Compound	Space group	System	Theory	Remark	Result	observed
GeSi3	Pmn21	-	MACE-MPA-0 (machine-learned potential)	-	average volume per atom 21.1 Å³/atom	-
tetragonal YSi<sub>2</sub>NbO<sub>8</sub>	I-4	under biaxial strain of -3.6% in the (001) plane	PBE	-	average volume per atom 9.9 Å³/atom	-
hexagonal HgZnS<sub>2</sub>	P6<sub>3</sub>mc	ε_[1-100] = +0.75%, uniaxial	Stillinger-Weber (force field)	-	average volume per atom 22.4 Å³/atom	-
tetragonal SrCaHf<sub>2</sub>O<sub>6</sub>	P4/mmm	-	PBEsol	-	average volume per atom 13.8 Å³/atom	-
2H-aluminum phosphide	-	-	GFN1-xTB (tight binding)	without LO-TO splitting	highest-frequency Γ mode without LO–TO splitting 372 cm^-1	-
monoclinic SnGe<sub>7</sub>S<sub>2</sub>Se<sub>6</sub>	Pm	under biaxial strain of +1.6% in the (001) plane	rev-vdW-DF2	doubtful	electron effective mass 0.27 m₀	-
trigonal MgZnO<sub>2</sub>	P3m1	-	PBE+D3(BJ)	-	theoretical energy gap 1.78 eV	Mg0.5Zn0.5O (alloy): band gap = 4.5 eV (film, metastable solid solution)
cubic Al<sub>3</sub>InAs<sub>4</sub>	P-43m	ε_[110] = -1%, uniaxial	HSE06@PBE	-	theoretical energy gap 1.87 eV	-
CuPt-ordered InGaP2	R3m	-2.4% biaxial strain in the (10-10) plane	PBE	-	average volume per atom 22.9 Å³/atom	-
P-gold(I) bromide	-	-	HSE06@PBE	-	theoretical smallest direct gap 2.415 eV	-
monoclinic KSbS<sub>2</sub>	C2/c	+2.25% [001]/[010] shear strain	PBEsol	-	directionally averaged hole effective mass (harmonic mean) 0.816 m₀; total energy per atom referenced to zero strain 0.291 meV per atom; tangential stress 0.144 GPa	-
triclinic TaNb<sub>2</sub>W<sub>3</sub>	P1	-	PET-OMat-S (machine-learned potential)	-	formation enthalpy -0.05 eV atom⁻¹	-
SnWO5	Cc	-3% uniaxial strain along [010], other dimensions held	HSE06@PBE	-	theoretical smallest direct gap 3.432 eV	-
titanium nitride (TiN)	-	-	PBE	-	average volume per atom 9.6 Å³/atom	volume = 9.49 Å³/atom (diffraction)
tetragonal Pb<sub>2</sub>STe	P4/mmm	-	PET-MAD-S 1.6 (machine-learned potential)	-	average volume per atom 31.1 Å³/atom	-
monoclinic InGa<sub>2</sub>N<sub>3</sub>	Cm	under biaxial strain of +2% in the (100) plane	PET-OMAD-S+D3(BJ) (machine-learned potential)	-	average volume per atom 12.8 Å³/atom	-
trigonal lead metaantimonate (PbSb<sub>2</sub>O<sub>6</sub>)	P-31m	under biaxial strain of +1% in the (11-20) plane	PBE	-	relative change in the (11-20) interplanar spacing -0.734 %	-
tetragonal Rb<sub>2</sub>TaNbO<sub>6</sub>	P4/mmm	-	optB88-vdW	-	average volume per atom 13.4 Å³/atom	-
orthorhombic Fe<sub>2</sub>Co<sub>2</sub>PtNi<sub>7</sub>	Pmm2	-	PET-OMat-S (machine-learned potential)	-	modulus of rigidity (Hill average) 91.18 GPa; Young's modulus (Voigt–Reuss–Hill average) 236.1 GPa	-
orthorhombic Pb<sub>2</sub>RuTaO<sub>6</sub>	Pmm2	-	PBEsol	-	net magnetization 0.10 μB per atom	-
tetragonal Hg<sub>4</sub>TeSe<sub>2</sub>S	P-42m	-	WC	-	theoretical energy gap 0.00 eV	-
tetragonal Sr<sub>3</sub>CrO<sub>5</sub>	I4/mcm	-	PBE+U	-	largest atomic spin magnetic moment 1.930 Bohr magnetons	-
HfNb2TiSi4	Pmmm	at 10 GPa	PBEsol	-	average volume per atom 14.6 Å³/atom	-
cubic Cs<sub>2</sub>MoNaF<sub>6</sub>	Fm-3m	under biaxial strain of +2.4% in the (111) plane	PBE	-	net magnetization 0.30 μB per atom	-